Computed values

Compound & Space group & Case & Method & Remark & Result & experiment \\
\hline
MoAlB MAB phase & Cmcm & (001) facet, 6.2 Å film & DFT-PBEsol & - & surface energy 3.05 J m-2 & - \\
InGaAlAs3 & P3m1 & (11-20) surface, 8.3 Å film & DFT-PBE & - & surface energy 0.51 J m-2 & - \\
Na3LiH4 & Pm-3m & - & PBEsol+D3(BJ) & - & ΔH$_f$ -0.29 eV/atom & - \\
ordered Ga$_{0.5}$Al$_{0.5}$N & P3m1 & neutral vacant Ga site (site 2 of 2), 32-atom cell & hybrid DFT (HSE06) & - & calculated widest band gap in the vicinity of the Fermi level 1.091 eV; calculated HOMO-LUMO energy gap ΔE$_{HL}$ 0.889 eV; net spin magnetisation per cell 3 Bohr magnetons; maximum local spin moment 0.507 Bohr magnetons & - \\
α-silicon nitride & - & S on the N site (site 3 of 4), 1 in 16 & DFT (LDA) & doubtful: it includes the strain energy of another functional's geometry & energy of substitution 5.39 eV & - \\
In & P63/mmc & (10-10) surface, 5.8 Å film & DFT-PBEsol & - & surface energy 0.39 J m-2 & In (I4/mmm): mean surface energy = 0.63 J/m² (generally measured just below the melting point) \\
YSc$_4$N$_5$ & I4/mmm & Zr on the Y site, 1 in 5 & DFT-PBEsol & - & electronic density of states near the Fermi level (within about 0.4 eV) 0.069 states/eV per atom & - \\
lithium zirconium nitride (Li$_2$ZrN$_2$) & P$\bar{3}$m1 & (10$\bar{1}$1) facet, 10.0 Å film & HSE06@PBE & - & E$_{vac}$ − E$_{CBM}$ 1.81 eV & - \\
Cu$_2$CaO$_2$ & I4$_1$/amd & N on the O site, 12.5% N & DFT (r2SCAN) & - & net spin magnetisation per cell 1 Bohr magnetons; maximum local spin moment 0.176 Bohr magnetons & - \\
Cu$_{12}$AlZnBi$_2$ & P$\bar{6}$m2 & - & SevenNet-l3i5 (machine-learned potential) & - & VRH shear modulus G 18.93 GPa; modulus of elasticity (Hill average) 53.08 GPa; elastic constant C$_{11}$ 97.36 GPa; elastic constant C$_{12}$ 75.30 GPa; elastic constant C$_{13}$ 87.81 GPa; elastic constant C$_{33}$ 154.7 GPa & - \\
In$_3$AlGa$_2$Se$_6$ & - & two-dimensional crystal & PBE+rVV10L & doubtful & E$_{vac}$ − E$_{VBM}$ 5.98 eV & - \\
SnBiSbSe4 & R3m & neutral Sn-on-Se antisite (next to 3 Bi and 3 Sb), 28-atom cell, from the pure elements & SevenNet-l3i5 (machine-learned potential) & doubtful: it includes the strain energy of another functional's geometry & formation enthalpy 1.75 eV & - \\
Ga2SeS & Pmn21 & - & DFT-PBE & - & average high-frequency dielectric constant 7.788; orientationally averaged refractive index in the long-wavelength limit 2.791 & Ga2SeS (alloy, P63/mmc): electronic permittivity = 6.21 (single-oscillator fit of optical refractive index) \\
Cd$_2$TiSnO$_6$ & R3 & - & DFT-PBEsol & - & bulk modulus K 153 GPa & - \\
tetragonal SrTiO3 & I4/mcm & neutral Sr vacancy, 40-atom cell, from the pure elements & WC & doubtful: it includes the strain energy of another functional's geometry & formation enthalpy 8.87 eV & - \\
ordered Ga$_{0.4}$Al$_{0.6}$P & Cm & Zn on the Ga site, 1 in 6 & PBEsol+D3(BJ) & - & calculated widest band gap in the vicinity of the Fermi level 1.369 eV; calculated HOMO-LUMO energy gap ΔE$_{HL}$ 0.000 eV & - \\
CrPAs & C2/m & - & DFT-PBEsol & - & ΔH$_f$ -0.40 eV/atom & - \\
CeB6 & Pm-3m & Nd substituting for Ce, 1 in 4 & DFT-PBE & - & electronic density of states near the Fermi level (within about 0.4 eV) 0.752 states/eV per atom; maximum local spin moment 3.105 Bohr magnetons & - \\
aluminium oxide (Al$_2$O$_3$) & R3m & - & HSE06@PBE & - & calculated widest band gap in the vicinity of the Fermi level 6.070 eV; calculated HOMO-LUMO energy gap ΔE$_{HL}$ 6.070 eV & Al2O3 (hR10, R-3c): band gap = 8.7 eV (ceramic, >99% purity) \\
BaAu$_2$PbO$_4$ & C2/m & - & DFT (r2SCAN) & doubtful: it includes the strain energy of another functional's geometry & ΔH$_f$ -1.15 eV/atom & - \\
Co$_2$PtPdSi$_4$ & Pm & neutral Si-on-Pd antisite defect, 32-atom cell & DFT (r2SCAN) & - & electronic density of states near the Fermi level (within about 0.4 eV) 0.270 states/eV per atom & - \\
ordered In$_{0.5}$Al$_{0.5}$Sb & P3m1 & (11$\bar{2}$0) facet, 4.5 Å film & optB88-vdW & - & E$_{vac}$ − E$_{CBM}$ 3.79 eV & - \\
InGa$_5$P$_3$SbAs$_2$ & Pm & - & PW91 & - & ΔH$_f$ -0.30 eV/atom & - \\
ordered W$_{0.5}$Mo$_{1.5}$N & Imm2 & (010) facet, 8.5 Å film & DFT-PBE & - & electronic density of states near the Fermi level (within about 0.2 eV) 0.647 states/eV per atom & - \\
ruthenium metal (Ru) & - & thin (0001)-oriented layer, about 11 Å thick & BLYP & - & electronic density of states near the Fermi level (within about 0.2 eV) 1.224 states/eV per atom & - \\
C$_3$Si$_3$N$_8$ & Pm & - & DFT (r2SCAN) & - & cell volume per atom 8.3 Å³/atom & - \\
MgGePb2N4 & I-4 & In substituting for Ge, 1 in 4 & r2SCAN+D3(BJ) & - & electronic density of states near the Fermi level (within about 0.4 eV) 0.191 states/eV per atom & - \\
MoVS$_3$Se & P3m1 & neutral vacant Se site, 24-atom cell, from the pure elements & DFT (LDA) & doubtful: it includes the strain energy of another functional's geometry & formation enthalpy 2.85 eV & - \\
boron nitride (BN) & Fmm2 & two-dimensional crystal, 2 layers & DFT (r2SCAN) & - & E$_{vac}$ − E$_{VBM}$ 5.97 eV & - \\
Ni$_2$Cu$_3$ & R$\bar{3}$m & - & DFT (r2SCAN) & - & electronic density of states near the Fermi level (within about 0.4 eV) 0.747 states/eV per atom; spin polarization around the Fermi energy -37.62 % & - \\
β-SbO2 & C2/c & - & PBE+D3(BJ) & doubtful: it includes the strain energy of another functional's geometry & ΔH$_f$ -1.37 eV/atom & Sb2O4 (orthorhombic, Pna21): formation enthalpy = -214 kcal/mol (298 K) \\
CdZn2S2Se & I-4m2 & (100) surface, 4.0 Å film & DFT (LDA) & - & calculated E$_g$ (direct) 2.202 eV & - \\